DFT results

1. Ta3W2Nb (Cmm2): DFT-r2SCAN resistivity ρ at 300 K 15.8 micro-ohm cm
2. HgZn7S7Se (P3m1): GW (G0W0 from PBE) computed band gap 0.97 eV
3. VCo2Zn (P4/mmm): DFT-HSE06 density of states within about 0.2 eV of the Fermi energy 0.546 states/eV per atom, avg. Fermi velocity vF 3.237 10⁵ m/s
4. Lu10CuAu (I4/mmm), uniaxial strain ∥ [001]: +1.2%: DFT-HSE06 density of states within about 0.4 eV of the Fermi energy 0.992 states/eV per atom, total energy per atom referenced to zero strain 0.795 meV/atom, σ_uniaxial (tensile > 0) 0.680 GPa
5. CdGaSbTe (R3m), +2.25% biaxial strain parallel to (0001), zero out-of-plane strain: DFT (LDA) total energy per atom referenced to zero strain 10.35 meV/atom, average in-plane normal stress (+ tensile, − compressive) 2.306 GPa
6. SnGeSi4 (P3m1): DFT-PBEsol V/N 22.6 Å³/atom
7. La3AsO6 (R-3): DFT-r2SCAN ⟨ε∞⟩ 4.859, direction-averaged n(0) 2.204, refractive index difference ne − no -0.086
8. Cd2BeSeTe2 (Imm2): DFT-r2SCAN compression modulus 50 GPa
9. Cd2MnS3 (P63mc): DFT-r2SCAN (remark: not the ground state) net spin moment 0.83 μB per atom
10. Al7P3Bi2Sb2 (R3m): DFT-PBEsol Voigt–Reuss–Hill shear modulus 28.91 GPa, modulus of elasticity (Hill average) 74.33 GPa, C11 98.08 GPa, C12 39.18 GPa, C13 31.68 GPa, C33 118.7 GPa
11. NiPt3Co4 (C222): DFT-r2SCAN V/N 12.7 Å³/atom
12. CsBaBr3 (R-3c): optB88-vdW me* 0.40 m_e
13. Si2Sb2TeSe5 (P1): HSE06+D3(BJ) computed lowest direct band-gap energy E_dir 0.870 eV
14. potassium tantalate (Pm-3m), +3.6% shear deformation between [001] and [110]: HSEsol (remark: without LO-TO splitting) highest Γ-point phonon frequency 564 cm^-1; vs experiment: unstrained KTaO3 (Pm-3m): highest zone-centre phonon = 543 cm⁻¹ (powder, 300 K, infrared reflectivity)
15. Cu2ZnSnSe2S2 (Cmm2): DFT-r2SCAN computed band gap 0.00 eV
16. TaNb3C4 (Pm-3m): MACE-MPA-0 (machine-learned potential) compression modulus 349 GPa
17. MgGa2O3Se (P1): DFT (LDA) (remark: doubtful: it includes the strain energy of another functional's geometry) formation energy per atom -1.95 eV per atom
18. Ga2SbBi (I-42d), fixed Al2SbBi cell: DFT-r2SCAN computed band gap 0.00 eV
19. In3AsSb2 (I-4m2): DFT (LDA) (remark: doubtful: it includes the strain energy of another functional's geometry) formation energy per atom -0.10 eV per atom
20. Sr7CaP4 (R3m): HSE06+D3(BJ) compression modulus 20 GPa
21. Cu2HgSnSe2Te2 (Fmm2), uniaxial strain ∥ [010]: -1%: optB88-vdW V/N 29.0 Å³/atom
22. Bi2O2Te (I4/mmm): r²SCAN+D3(BJ)-ATM computed lowest direct band-gap energy E_dir 1.471 eV
23. Sr4Te3 (R-3m), at 2 GPa: DFT-r2SCAN (remark: without LO-TO splitting) highest Γ-point phonon frequency 162 cm^-1
24. CuAuIn2 (P4/mmm), under 10 GPa: r²SCAN+SOC computed band gap 0.00 eV